A two-dimensional crystal of Ni₂SnTe₂ (space group P6₃/mmc) (3L) was studied in r²SCAN+D3(BJ), where its work function equals 5.02 eV. Within DFT-HSE06, the (010) surface of Sc2MnFeCGe2 (space group Cm) (7.3 Å film) (remark: doubtful) is found to have a work function of 4.09 eV. Within HISS+SOC, a slab model of the (0001) surface of Ca (around 13 Å in thickness) is found to have a work function of 3.20 eV. Within DFT-HSE06, a slab model of the (110) surface of Co₂PtNi₂ (film thickness ~7 Å, plane indexed on the ordered lattice) (remark: doubtful: the cells may be in different spin or electronic states, so their differences needn't come from the stated change) is found to have a work function of 4.48 eV. Within r²SCAN+SOC, B11 TiAg (101) (8.1 Å thick) is found to have a work function of 4.14 eV. MgIn₂Ga₂ (100) (space group P4/mbm) (10.8 Å thick) was studied in DFT-r2SCAN, where its work function equals 4.22 eV. Within HISS, AgCu₄Al₂ (100) (space group I4/mmm) (6.0 Å thick) (remark: doubtful: the cells may differ in a second way, such as a distortion that only some of them made, so their differences needn't come from the stated change) is found to have a work function of 3.88 eV. Within r²SCAN+rVV10, a sheet of TaSe2 (space group P-6m2) (1 layer) is found to have a work function of 5.57 eV. Experimentally, TaSe2 (P63/mmc) has a work function of 5.5 eV (film, 4 layers, in-situ ultraviolet photoemission). Mg₂YGa₄ (001) (space group C2/c) (8.6 Å thick) was studied in DFT-PBEsol, where its work function equals 3.93 eV. CaYAuAg (110) (space group F4̄3m) (10.1 Å thick) was studied in rMS-RPBEl, where its work function equals 2.83 eV. TiAg₂Cu₃Al₄ (010) (space group Cm) (8.3 Å thick) was studied in WC, where its work function equals 4.13 eV. A slab model of the (112̄0) surface of Ta₂Nb₂C₃ (film thickness ~8 Å, plane indexed on the ordered lattice) was studied in DFT-PBEsol, where its work function equals 3.86 eV.